Within rVV10, tetragonal CO2 [P4_2/mnm, #136] (at 6 GPa) is found to have a volume of 11 Å^3/atom. Experiment gives CO2 (Pa-3) at ambient pressure a volume of 14.82 Å³/atom (150 K, diffraction).
Within r2SCAN, Ruddlesden-Popper Ba2SnO4 [I4/mmm, #139] (+0.8% biaxial strain in the (001) plane) is found to have a low-frequency dielectric constant of 18.
Within WC, tetragonal Cr2IrAu5 intermetallic [I4/mmm, #139] is found to have a net spin moment of 1.0 μB/atom.
trigonal strontium europium copper arsenide SrEuCu2As2 [P-3m1, #164] (on the lattice of SrCaCu2As2) was studied in PBEsol, where its D(E) averaged from about 0.2 eV below to about 0.2 eV above EF equals 0.898 states/eV per atom, its electron spin polarization in an energy window around EF equals 92.87 % and its highest spin magnetic moment among all atomic sites equals 6.766 μB.
Within MACE-MPA-0 (machine-learned potential), monoclinic ScSbO4 [P2_1/c, #14] (remark: without LO-TO splitting) is found to have a maximum zone-center phonon frequency (no LO-TO splitting) of 743 cm^-1.
Within PBEsol, cubic cobalt aluminum silicide Co2AlSi [Fm-3m, #225] is found to have a formation energy of -0.6 eV atom⁻¹.
tetragonal Hf2Ru intermetallic [I4/mmm, #139] (on the lattice of Ti2Ru) was studied in r2SCAN, where its ab-plane ρ × λ equals 6.477 10⁻¹⁶ Ω m² and its bulk resistivity × MFP, c direction equals 16.17 10⁻¹⁶ Ω m².
Within MACE-MPA-0 (machine-learned potential), trigonal beryllium mercury zinc oxide Be2HgZn3O6 [P3m1, #156] (remark: without LO-TO splitting) is found to have a maximum zone-center phonon frequency (no LO-TO splitting) of 899 cm^-1.
Within r2SCAN+rVV10, hexagonal molybdenum telluride MoTe2 [P6_3mc, #186] is found to have a density of 7.454 g/cm³, a mean distance to the closest neighbouring atom of 2.721 Å, a cell length a of 3.547 Å, a lattice parameter c of 28.73 Å and a smallest separation between any molybdenum atom and another atom of 2.720 Å. When MoTe2 (P63/mmc) is measured, the density is 7.7 g/cm³.
Sc3Ni6Zn2In [Immm] was studied in HISS, where its calculated bandgap energy equals 0.0 eV.
NaO [P63/mmc] (at 4.5 GPa) was studied in r2SCAN, where its lowest optical phonon frequency at Γ (imaginary shown as negative) equals 128.7 cm^-1, its ⟨ε∞⟩ equals 2.495, its directionally averaged long-wavelength refractive index equals 1.580 and its Δn (ne − no) equals 0.215.
Within HSE06, ZnAl2O4 spinel [Fd-3m] (-2.25% uniaxial strain along [111], other dimensions held) is found to have a calculated bandgap energy of 6.1 eV.